compound	symmetry	case	method	bulk modulus [GPa]	experimental value
Hf3MoSi4	Pm	-	PET-OMat-S (machine-learned potential)	160	-
tetragonal IrNi<sub>2</sub>Cu	I4/mmm	-	MACE-MPA-0 (machine-learned potential)	219	-
cubic CaTiO<sub>3</sub>	-	-	DFT (PBEsol)	189	CaTiO3 (orthorhombic perovskite, Pnma): bulk modulus 181 GPa (300 K, high-pressure XRD equation of state)
NaMgBO3	C2/c	-	DFT (PBEsol)	100	-
WTa	Cmmm	-	DFT (PBE)	246	-
monoclinic ordered Sn<sub>0.5</sub>Si<sub>0.5</sub>O<sub>2</sub>	P2<sub>1</sub>	-	MACE-MPA-0 (machine-learned potential)	32	-
Ga5InN4As2	P3m1	-	PET-MAD-S 1.6 (machine-learned potential)	80	-
cubic Pt<sub>3</sub>Fe	Pm-3m	at the lattice parameters of Pt<sub>3</sub>Sn	PET-OMat-S (machine-learned potential)	136	-